Formula  Space group  Case  Method  Result  lab value
Ta2Nb2MoP5  P-6m2, hexagonal  P-6m2-ordered, unlike-pair fraction 7%  r2SCAN  calculated density 8.510 g/cm³; mean NN distance 2.513 angstrom; lattice parameter along the a axis 3.308 angstrom; c 32.89 angstrom  -
GeGa2Te4  R-3m  -  r2SCAN+rVV10  calculated density 6.319 g/cm³; mean NN distance 2.785 angstrom; lattice parameter along the a axis 4.051 angstrom; c 40.08 angstrom; average nearest-neighbor distance at the 6-coordinate Ga site 2.878 angstrom  -
NaPbRhH6  F-43m, cubic  -  r2SCAN  calculated density 5.597 g/cm³; mean NN distance 1.873 angstrom; lattice parameter along the a axis 7.383 angstrom; average nearest-neighbor distance at the 6-coordinate Rh site 1.661 angstrom  -
Pd5AuIn4  Immm, orthorhombic  -  r2SCAN  calculated density 10.40 g/cm³; mean NN distance 2.720 angstrom; lattice parameter along the a axis 3.644 angstrom; length of lattice vector b 8.573 angstrom; c 12.15 angstrom; mean radius of the first coordination shell around the indium site 2.761 angstrom  -
Zn4S2SeTe  C2, monoclinic  -  HSE06  calculated density 4.849 g/cm³; mean NN distance 2.411 angstrom  -
InSe2  P1, triclinic  -  HSE06  calculated density 4.958 g/cm³; mean NN distance 2.498 angstrom; lattice parameter along the a axis 4.116 angstrom; length of lattice vector b 6.409 angstrom; c 7.449 angstrom; average nearest-neighbor distance at the 4-coordinate In site 2.620 angstrom  -
ScRh4In3  Pmmm, orthorhombic  -  r2SCAN  calculated density 10.09 g/cm³; mean NN distance 2.770 angstrom; lattice parameter along the a axis 3.358 angstrom; length of lattice vector b 4.423 angstrom; c 8.876 angstrom; average nearest-neighbor distance at the 14-coordinate In site 2.966 angstrom  -
LuI3O9  P21/c, monoclinic  -  PBEsol  calculated density 6.265 g/cm³; mean NN distance 1.873 angstrom; lattice parameter along the a axis 8.567 angstrom; length of lattice vector b 5.912 angstrom; c 16.11 angstrom; conventional unit cell angle β 114.6 degrees  a = 8.641, b = 5.996 Å (single crystal, single-crystal X-ray diffraction, on the paper's own axes); LuI3O9 (phase not stated): density = 6.12 g/cm³ (calculated X-ray density)